First-principles data

We ran mBJ on Mn2CoAl (F-43m) (+1% uniaxial strain along [001], other dimensions held) and found that its magnetic moment is 2.0 Bohr magnetons per atom. In the lab, unstrained Mn2CoAl (F-43m) shows a saturation moment per atom of 0.4875 μB (polycrystal, 5 K, SQUID).
We ran HSE12s on tetragonal GeSi5 (I-4m2) and found that its calculated Eg is 1.1 eV.
We ran DFT (r2SCAN) on fcc Ca (Fm-3m) (+3% uniaxial strain along [111]) and found that its basal-plane resistivity due to electron-phonon scattering at 300 K is 5.599 μΩ-cm, its phonon resistivity ρph parallel to c at T = 300 K is 6.069 μΩ-cm, its electron-phonon coupling constant λ is 0.129 and its electron mean free path at 300 K is 23.85 nm. Experiment gives unstrained Ca (Fm-3m) a resistivity of 3.45 μΩ cm (given as electrical conductivity) and a resistivity of 3.6 μΩ cm (273 K).
We ran r2SCAN+D3(BJ) on triclinic BeZnI3Br (P1) and found that its calculated Eg is 3.8 eV.